| crystal | symmetry | system | theory | remark | result | experiment |
|---|---|---|---|---|---|---|
| Ta3HfC4 | Pmmm | - | PET-MAD-S 1.6 (machine-learned potential) | - | lowest optical phonon at the zone centre (negative if imaginary) 75.25 cm⁻¹ | - |
| InAgSe2 | P2/m | - | PET-OMat-S (machine-learned potential) | - | volume 26 Å³/atom | InAgSe2 (I-42d): volume = 27.27 Å³/atom (diffraction) |
| BeZn2CdTe4 | P-42m | - | MACE-MPA-0 (machine-learned potential) | - | shear modulus (Hill average) 19.70 GPa; Young's modulus (Hill average) 51.86 GPa; elastic constant C11 63.56 GPa; elastic constant C12 39.38 GPa; elastic constant C13 38.77 GPa; elastic constant C33 62.43 GPa | - |
| BaSr3Au2O4I2 | Cm | - | PBEsol | - | static dielectric constant 9 | - |
| Al2Te2BrI | P1 | - | HSE06+D3(BJ) | - | calculated band gap 2.6 eV | - |
| BaAuP | P63/mmc | - | vdW-DF3-opt2 | - | volume 26 Å³/atom | - |
| tetragonal SrC2 | I4/mmm | +2.4% biaxial strain in the (110) plane | AM05 | - | volume 20 Å³/atom | unstrained SrC2 (I4/mmm): volume = 19.09 Å³/atom (diffraction) |
| Cd8S2Te5Se | P1 | - | SevenNet-l3i5 (machine-learned potential) | - | shear modulus (Hill average) 12.55 GPa; Young's modulus (Hill average) 33.94 GPa; highest zone-centre vibration of the computed cell 238.5 cm⁻¹; energy of mixing from Cd4SSe3 and Cd4STe3 in the Pmn21 structure 3.809 meV/atom; Poisson's ratio (Hill average) 0.352; longitudinal speed of sound in a polycrystal 3.219 km/s | - |
| Ti4ZnInO2 | P-6m2 | +1.2% biaxial strain in the (10-10) plane | r²SCAN+D3(BJ)-ATM+SOC | - | density of states within about 0.2 eV of the Fermi level 0.680 states/eV per atom; energy relative to the unstrained cell 3.412 meV/atom; mean in-plane stress, positive in tension 3.322 GPa | - |
| Al2SiO5 | Cmcm | - | HSE06 | - | calculated band gap 7.7 eV | Al2SiO5 (Pnma): band gap = 9.1 eV (single crystal, XPS valence edge plus core-level electron energy loss onset) |
| Mg6PtIn2 | P-62m | - | vdW-DF-cx | doubtful | density of states within about 0.2 eV of the Fermi level 0.330 states/eV per atom | - |
| ordered Ta3.5Nb0.5Pt | Amm2 | - | r²SCAN | - | density of states within about 0.4 eV of the Fermi level 0.957 states/eV per atom; highest zone-centre vibration of the computed cell 206.8 cm⁻¹; energy of mixing from Nb4Pt and Ta4Pt in the Fmmm structure 2.204 meV/atom | - |
| VCo3Al2 | P4/mmm | +2.4% uniaxial strain along [001] | HSE06 | - | net magnetic moment 0.4 μB/atom | - |
| CdVPd2 | P4/mmm | - | mBEEF | - | formation energy -0.3 eV/atom | - |
| HfZr2 | P6/mmm | -1.5% biaxial strain in the (0001) plane, other dimensions held | r²SCAN | - | lowest optical phonon at the zone centre (negative if imaginary) 102.0 cm⁻¹ | - |
| wurtzite BeO | - | -1% biaxial strain in the (10-10) plane | LDA | - | static dielectric constant 7 | unstrained BeO (P63mc): static permittivity = 6.6 |
| Li5PS | P4/mmm | - | PBEsol+D3 | - | volume 14 Å³/atom | - |
| ordered HgS0.5Te0.5 | P-4m2 | +1% biaxial strain in the (001) plane | r²SCAN | - | lowest optical phonon at the zone centre (negative if imaginary) 14.84 cm⁻¹ | - |
| YCo2Ni2Sn | Cmmm | - | PET-OMat-S (machine-learned potential) | - | shear modulus (Hill average) 61.41 GPa; Young's modulus (Hill average) 157.9 GPa; highest zone-centre vibration of the computed cell 307.8 cm⁻¹; energy of mixing from YNi4Sn and YCo4Sn in the Cmmm structure 41.94 meV/atom; Poisson's ratio (Hill average) 0.285; longitudinal speed of sound in a polycrystal 5.042 km/s | - |
| YRhTe | F-43m | - | HSE06 | - | calculated band gap 0.9 eV | - |
| Ti2WNi | Fm-3m | +1.5% uniaxial strain along [001], other dimensions held | HSE06 | without LO-TO splitting | highest zone-center phonon frequency 280 cm-1 | - |
| PbCd3Se2S2 | C2 | - | PBEsol | - | mean electronic relative permittivity 7.221; long-wavelength refractive index (mean over directions) 2.687 | - |
| Hg4ZnSe2Te3 | R3m | - | GAM | - | volume 35 Å³/atom | - |
| LaZrCo2Ga2 | P-3m1 | - | PBEsol | - | bulk modulus 103 GPa | - |